When WSiGe (space group P3_212) (using the TaSiGe cell parameters) is calculated with r2SCAN, the lowest zone-center optical phonon frequency (negative if imaginary) is 103.8 1/cm.
When Pb2AlTaO6 (space group Fm-3m) is calculated with r2SCAN, the E_form is -2.43 eV atom⁻¹.
When NaLiO (space group F-43m) is calculated with PBEsol (remark: without LO-TO splitting), the highest Γ-point phonon frequency is 370 1/cm.
When Ag2ZnPbSe4 (space group I-42m) (at 3 GPa) is calculated with HSE06, the calculated VBM–CBM gap is 0.00 eV.
We ran PBEsol on YPt3P (space group P4mm) (-1% equibiaxial strain in (001)) and found that its average volume per atom is 16.8 Å³/atom.
We ran PET-OMat-S (machine-learned potential) on Sr2CdIn3 (space group Cm) and found that its bulk modulus B is 33 GPa.
We ran r2SCAN on CaPdTe (space group I4_1md) and found that its lowest zone-center optical phonon frequency (negative if imaginary) is 34.40 1/cm.
We ran PET-OMat-S (machine-learned potential) on ordered MgPbS1.5Se0.5 (space group R3m) and found that its average volume per atom is 29.7 Å³/atom.
We ran Stillinger-Weber (force field) on ZnSe (space group P4_2/mnm) and found that its average volume per atom is 25.2 Å³/atom. Experiment gives ZnSe (F-43m) a volume of 22.55 Å³/atom (diffraction).
When Ga4BP5 (space group I-4m2) is calculated with PET-OMat-S+D3(BJ) (machine-learned potential), the E_form is -0.28 eV atom⁻¹.
When delafossite CuAlO2 (space group R-3m) (uniaxially strained by +1.6% along [11-20], zero transverse strain) is calculated with PBEsol, the lowest zone-center optical phonon frequency (negative if imaginary) is 155.2 1/cm, the mean high-frequency relative permittivity is 5.684 and the static refractive index n(0) averaged over directions is 2.384. Measurements on unstrained CuAlO2 (R-3m) find an electronic permittivity of 5.1 (single crystal, in the basal plane, fit to refractive-index dispersion from interference fringes).
When CuGeAsTe (space group R3m) (using the CuSiAsTe cell parameters) is calculated with TM, the electronic density of states near the Fermi level (within about 0.2 eV) is 0.265 states/eV per atom and the avg. Fermi velocity vF is 4.706 10⁵ m/s.